- I2 K4 P2 V1 (P42/m): r2SCAN volume 43.1 Å³ per atom
- BaSi2 (barium disilicide) (Pnma): LAK magnetic moment 0.00 μB per atom
- Cs2Fe5O9 (P-3m1): r2SCAN+rVV10 magnetic moment 0.00 μB per atom
- MnP2O6 (manganese(II) metaphosphate) (I-42m): r2SCAN density 1.94 g/cm³, energy above competing phases 50 meV/atom, cohesive energy 5.27 eV/atom; vs measured: MnP2O6 (amorphous): density = 2.92 g/cm³ (melt-quenched glass)
- KTaMoO6 (R3): r2SCAN theoretical band gap 3.65 eV
- YBO3 (yttrium borate) (R-3c): PBEsol, Reuss's bound at 300 K Reuss bulk modulus at 300 K by PBEsol 137.2 GPa; vs measured: YBO3 (monoclinic pseudo-vaterite, C2/c): bulk modulus = 164 GPa (high-pressure powder XRD)
- Ir1 Mn4 Pt3 (I4/mmm): PBE largest atomic moment 3.51 μB, magnetisation 0.00 T, size of the spin polarisation at Fermi level 0.0 %, lead of parallel spins over the best other order -349 meV per magnetic atom
- Sr3Cd2Zn4Ga6 (I4/mmm): r2SCAN density 6.09 g/cm³, cohesive energy 2.44 eV/atom, states at Fermi level 0.319 per eV per atom
- Ga1 La1 N2 (I-42d): r2SCAN magnetic moment 0.00 μB per atom
- Ag1 Al1 P2 Se6 (P-31c): r2SCAN+rVV10 formation energy -0.38 eV per atom
- Ca1 O8 S2 Sr1 (Amm2): r2SCAN+rVV10 density 3.30 g/cm³, energy above competing phases 24 meV/atom, cohesive energy 5.20 eV/atom
- LaYS3 (Cmcm): r2SCAN energy to give off solid S 2.29 eV per S atom, mass that the first step gives off as S 2.5 %
- Cs2 S3 Te1 Zn3 (Cc): r2SCAN electronic permittivity by r2SCAN 4.71
- S4 Ta1 Tl3 (P-43m): r2SCAN volume 57.0 Å³ per atom; vs measured: S4 Ta1 Tl3 (I-43m): volume = 28.20 Å³/atom (diffraction)
- Mn3 O6 Re1 (P1): r2SCAN+U density 6.54 g/cm³
- NaLa(CO3)2 (Pmc21): r2SCAN formation energy -2.32 eV per atom